We ran r2SCAN on zircon-type hafnium silicate and found that its ε(0) is 12. In the lab, HfSiO4 (I41/amd) shows a static permittivity of 9.71 (powder, LCR meter at 1 MHz).

When Sr2AgHg2V3O12 (I41/acd, tetragonal) (temperature: 300) is calculated with Boltzmann equation in r2SCAN, the mean relative phonon linewidth at room temperature (r2SCAN) is 9.6 %.

When AgGaSi2As4 (I-4) (temperature: 300, grain: 50) is calculated with Boltzmann equation in PET-MAD, on a structure that the potential relaxed and DFT didn't, the direction-averaged κL for 50 nm grains at room temperature from the phonon BTE with an MLIP is 2.91 W/(m K).

We ran r2SCAN on the (110) surface of Li2Ba2(SO4)3 (P213, cubic) and found that its specific surface energy is 0.5 J/m2.